Computed values

DFT (PBEsol) predicts that PdPtTa2 in #65 ((001)-plane biaxial strain: +1%) has a lowest Γ-point phonon frequency excluding acoustic modes (imaginary reported as negative) of 62.47 1/cm.
DFT (PBEsol) gives ZnRb2GeS4 in #121 a hole eff. mass (directional harmonic avg.) of 0.753 mₑ, a Voigt–Reuss–Hill shear modulus of 15.79 GPa, a Hill Young's modulus E_H of 39.88 GPa, a C11 of 48.47 GPa and a C12 of 13.64 GPa.
r2SCAN meta-GGA predicts that CuScSTe in #12 has an E_f of -1.2 eV per atom.
DD-r2SCANH predicts that YKSSe in #160 has a calculated E_g of 3.5 eV.
HSE06 hybrid DFT predicts that TiGeO4 in #119 ((001)-plane biaxial strain: +2%) has a calculated E_g of 3.9 eV.
When unstrained NiGe (Pnma) is measured, the volume is 13.40 Å³/atom (diffraction). MACE-MPA-0 (machine-learned potential) predicts that orthorhombic nickel germanide ((010)-plane biaxial strain: +0.8%) has an average volume per atom of 14 Å³/atom.
DFT-LDA gives MoW3S4O4 in #6 an E_f of -1.6 eV per atom.
DD-r2SCANH gives ZnHgCd2TeSe2S in #6 a calculated E_g of 1.1 eV.
r2SCAN meta-GGA gives Mn3CrMo2 in #166 a D(E) averaged from about 0.2 eV below to about 0.2 eV above E_F of 1.371 states/eV per atom.
HSE12 predicts that Cu3Sc2Mg2 in #166 has a calculated E_g of 0.0 eV.
r2SCAN0 predicts that ordered Sn0.5Ge0.25Si0.25 in #115 (at 4 gigapascals) has a calculated lowest direct band-gap energy E_dir of 1.630 eV.
In the lab, unstrained CaO (cubic, Fm-3m) shows a refractive index of 1.83 (at 589 nm, light microscopy). HSE06+BSE gives quicklime (CaO) (+2% biaxial (110) strain at constant perpendicular cell length) an E_b (lowest direct exciton) of 0.495 eV, a lowest bright exciton energy of 5.094 eV and a real part of the complex refractive index at 589 nm with excitonic effects of 2.024.
r2SCAN meta-GGA gives W2VNb in #225 an incompressibility of 249 GPa.
r2SCAN meta-GGA predicts that SnHgF6 in #148 (at the lattice parameters of HgPbF6) has a static ε_r of 7.
r2SCAN meta-GGA gives Ga3Al2AsSb4 in R3m a D(E) averaged from about 0.2 eV below to about 0.2 eV above E_F of 0.029 states/eV per atom.
SCAN+rVV10 predicts that GaInAsP in #9 has an E_f of -0.3 eV per atom.
r2SCAN+rVV10 predicts that elpasolite CuKCs2F6 ((111)-plane biaxial strain: -2.4%) has an average volume per atom of 17 Å³/atom.
DFT-LDA gives CaAgCuSi2 in F222 a D(E) averaged from about 0.4 eV below to about 0.4 eV above E_F of 0.320 states/eV per atom.
vdW-DF-C09 gives Si2Se in #63 (at 2 gigapascals) a lowest Γ-point phonon frequency excluding acoustic modes (imaginary reported as negative) of 41.77 1/cm.
r2SCAN+rVV10 predicts that ordered ZnS0.8Se0.2 in #160 has an effective mass of electrons of 0.17 mₑ.
DFT-LDA predicts that GaAl2Zn6V3 in #12 has an average volume per atom of 13 Å³/atom.
r2SCAN meta-GGA gives HgSn3SeTe3 in #38 a calculated E_g of 0.0 eV.
r2SCAN meta-GGA predicts that Ca8N2P2TeSe in #38 has an E_f of -1.5 eV per atom.
MACE-MPA-0 (machine-learned potential) gives ordered GaAs0.8Sb0.2 in #119 a lowest Γ-point phonon frequency excluding acoustic modes (imaginary reported as negative) of 51.75 1/cm.